When Bi6TeO12 in P-1 is calculated with DFT-r2SCAN, the modulus of rigidity is 26 GPa and the modulus of elasticity is 65 GPa.

We ran DFT-r2SCAN on Al2GeTe in I-42d (carriers: holes, per-atom: 0.1) and found that its superconducting critical temperature T_c at a hole concentration of 0.1 per atom in r2SCAN is 2.6 K, its superconducting T_c from an anisotropic r2SCAN calculation at a hole concentration of 0.1 per atom is 2.6 K, its electron-phonon coupling strength calculated with r2SCAN at a hole concentration of 0.1 per atom is 0.60 and its logarithmic average phonon frequency ω_log at 0.1 holes per atom in r2SCAN is 12.0 meV.

We ran DFT-r2SCAN on Pa2PbC in P63/mmc and found that its theoretical density is 13.12 g/cm^3, its energy relative to competing phases is -32 meV/atom, its E_coh per atom is 6.19 eV atom⁻¹ and its D(E_F) is 0.55 per eV per atom.

We ran DFT-PBEsol on the (111) facet of LiCuSb in F-43m (another cut) and found that its specific surface energy is 0.9 J/m2.

We ran r²SCAN+rVV10 on Al2BiP in I-42d and found that its E_form is -0.3 eV atom⁻¹.

We ran r²SCAN+rVV10 on TaOF3 in Immm and found that its modulus of rigidity is 66 GPa and its modulus of elasticity is 157 GPa.

We ran DFT-r2SCAN on Cu2BeBS4 in I-42m and found that its volume per atom is 15 Å³/atom.

We ran r²SCANh on LaAgTi2O6 in P2/c and found that its E_form is -3.0 eV atom⁻¹.

We ran HSE06+D3 on Sn2P2S6 in R-3 and found that its volume per atom is 23 Å³/atom. Experiment gives Sn2P2S6 (P21/c) a volume of 22.66 Å³/atom (diffraction).

We ran r²SCAN+rVV10 on the (101) facet of CdZn2As2 in P4_2/nmc and found that its specific surface energy is 0.5 J/m2.

We ran DFT-r2SCAN on the (140) facet of praseodymium scandate (PrScO3) in Pnma and found that its specific surface energy is 1.5 J/m2.

We ran r²SCAN+D4 on ScPTe in P4/nmm and found that its theoretical density is 5.02 g/cm^3 and its D(E_F) is 0.51 per eV per atom.

When CaDy14ZrSe6S18 in C2 is calculated with DFT-r2SCAN, the volume per atom is 27 Å³/atom.

We ran r²SCAN, static, by perturbation theory on Rb2Mo3O9(SeO3) in R3m and found that its static Kurtz–Perry effective NLO coefficient d_KP is 12.19 pm/V and its maximum static SHG coefficient for parallel polarizations is 16.17 pm/V.

When Be5CN2 in I-4m2 is calculated with DFT-HSE06, the volume per atom is 7 Å³/atom.

When the (100) facet of lanthanum gallium garnet (La3Ga5O12) in Pm is calculated with DFT-r2SCAN, the specific surface energy is 1.1 J/m2.

When Ti2MoSi2N6 in P63/mmc is calculated with DFT-r2SCAN, the modulus of rigidity is 74 GPa and the modulus of elasticity is 183 GPa.

When antimony pentasulfide (Sb2S5) in Ama2 is calculated with a fit to the RPA's screening (on r²SCAN's bands), the inverse screening length is 1.20 Å⁻¹.

We ran DFT-r2SCAN on barium disilicide (BaSi2) in P6/mmm and found that its volume per atom is 25 Å³/atom. Experiment gives it a volume of 26.87 Å³/atom (diffraction).

We ran r²SCAN+rVV10 on the (102) facet of selenium dioxide (SeO2) in P2_12_12_1 and found that its specific surface energy is 0.3 J/m2.

When AgSb3 in R-3m is calculated with r²SCAN+rVV10, the theoretical density is 7.59 g/cm^3, the energy relative to competing phases is 110 meV/atom, the E_coh per atom is 2.78 eV atom⁻¹ and the D(E_F) is 0.48 per eV per atom.

We ran at 1550 nm, r²SCAN carried to HSE06's gap by Miller's rule on NaAsP2S6 in P1 (wavelength: 1550) and found that its maximum phase-matched d_eff at 1550 nm is 25.25 pm/V, its phase-matched figure of merit d_eff²/n³ at 1550 nm is 48.71 pm²/V², its orientationally averaged second-order non-linear coefficient d for a 1550 nm pump is 31.06 pm/V and its maximum SHG coefficient d for parallel pump and harmonic polarizations at 1550 nm is 70.41 pm/V.

When the (30-31) surface of Co3Ni in P63/mmc is calculated with DFT-r2SCAN, the specific surface energy is 2.6 J/m2.

We ran r²SCAN+U on Rh3VO6 in R3 (remark: the magnetic order is undecided) and found that its magnetic moment is 0.2 μ_B/atom.